Rb$_2$FeP$_2$O$_7$ (P$\bar{4}$2$_1$m); r2SCAN; largest atomic spin magnetic moment: 3.630 μB
VSnSe$_4$, two-dimensional (2D) nanosheet; PBEsol (remark: doubtful); spin polarisation in the vicinity of the Fermi level: 30.00 %; largest atomic spin magnetic moment: 0.550 μB
Li$_2$AuGe (F$\bar{4}$3m); rSCAN; average DOS within approximately ±0.2 eV of the Fermi level: 0.247 states/eV per atom; Fermi-surface average of v$_F$: 10.08 10⁵ m/s
InSb, two-dimensional (2D) nanosheet; PBE; ΔH$_f$: 0.11 eV atom⁻¹
Nb$_5$Ga$_{13}$ (Cmmm), uniaxially strained by -3% along [001]; PBE; a-axis length: 3.851 Å; lattice parameter b: 40.92 Å; c: 3.685 Å; volumetric mass density: 7.840 g/cm^3; average nearest-neighbor distance ⟨d$_{NN}$⟩: 2.667 Å; shortest center-to-vertex distance in the Ga coordination polyhedron: 2.624 Å; vs experiment: Nb5Ga13 (Cmmm): a = 3.778, b = 40.335, c = 3.778 Å (diffraction, on the paper's own axes)
RhTa$_3$O$_8$ (P2/m); MACE-MPA-0 (machine-learned potential); bulk modulus B: 112 GPa
AlIn$_2$Ga$_3$As$_6$ (Cm); GLLB-SC; calculated band gap: 0.58 eV
In$_3$Al$_3$PAs$_5$ (P3m1), (0001) in-plane biaxial strain of -1.5%; LDA; average volume per atom: 23.9 Å³ per atom
Mg$_2$AgGe (F$\bar{4}$3m); r2SCAN; volumetric mass density: 5.019 g/cm^3; average nearest-neighbor distance ⟨d$_{NN}$⟩: 2.909 Å; a-axis length: 6.718 Å; mean distance between the silver site and the 8 closest atoms: 2.909 Å
MgZnO2 (Cm), Cm order with 50% unlike pairs; PBEsol; ΔH$_f$: -2.10 eV atom⁻¹
IrRhAl2 (P4/mmm); MACE-MPA-0 (machine-learned potential); average volume per atom: 13.6 Å³ per atom
InGa$_3$Al$_2$As$_6$ (Cm); r2SCAN; calculated band gap: 0.99 eV